Calculated properties

[PBEsol] Ta2Mo2CN3 (space group P3m1): lattice constant a = 2.900 Å, lattice constant c = 11.40 Å
[PBE0] Al2CTe (space group R3m): calculated smallest direct gap = 1.721 eV
[PBEsol] CdGa2SnO6 (space group P-3m1), neutral gallium monovacancy, 30-atom supercell, referenced to the pure elements: defect formation energy = 7.14 eV
[r2SCAN] InGa2As2Sb (space group P3m1), (11-20) face, 4.3 Å thick layer: ionization potential = 5.34 eV
[PBE+D3(BJ)] beta-GaS, two-dimensional structure, 1L: energy of formation = -0.68 eV per atom
[PBE] GaAl3O6 (space group R3): lattice constant a = 4.871 Å, lattice constant c = 13.24 Å
[r2SCAN] NbWS4, neutral tungsten antisite on the niobium site in a sheet, 36-atom supercell, referenced to the pure elements (remark: doubtful: it includes the strain energy of another functional's geometry): defect formation energy = 0.84 eV
[revPBE] TiGeSi (space group C2/c), (001) face, 4.3 Å thick layer: work function = 3.52 eV
[LDA] ordered In0.5Ga0.5Se (space group P-3m1), two-dimensional structure, 2L: calculated band gap = 0.95 eV
[PET-OMAD-S (machine-learned potential)] Pt5S4Se6 (space group P1), neutral Pt vacancy (site 2 of 5), 30-atom cell, from the pure elements (remark: doubtful: it includes the strain energy of another functional's geometry): defect formation energy = 3.31 eV
[LDA] PbF2 (space group Fm-3m): volume = 16.3 Å³ per atom [lab value: volume = 17.46 Å³/atom (diffraction)]
[PBE] HfSnTe4 (space group I-4), neutral hafnium monovacancy, 30-atom simulation cell, -1.2% equibiaxial strain parallel to (001): mean outward shift of the defect site's first shell of neighbours = -0.752 Å, largest shift of a host atom = 1.049 Å
[PBEsol] Zr4CAs4 (space group I4/mmm), (100) face, 4.6 Å thick layer: mean distance to the nearest neighbour = 2.416 Å, distance between the film's outermost nuclei = 2.927 Å, shortest distance between two atoms = 1.993 Å
[PBEsol] TiPdSi2 (space group Pmn21), (100) face, 7.8 Å thick layer: surface energy = 1.37 J/m²
[PET-OMat-S (machine-learned potential)] TiMoTe4 (space group P-6m2), bismuth atom occupying a molybdenum lattice site, 1-in-4 replacement (remark: doubtful: it includes the strain energy of another functional's geometry): substitution energy = 2.43 eV
[PBEsol] MgZrTiO5 (space group Amm2), nitrogen atom occupying an oxygen lattice site (next to 2 Mg and 2 Ti), x_N = 5%: net spin moment of the cell = 0.999 μB, largest spin moment on one atom = 0.468 μB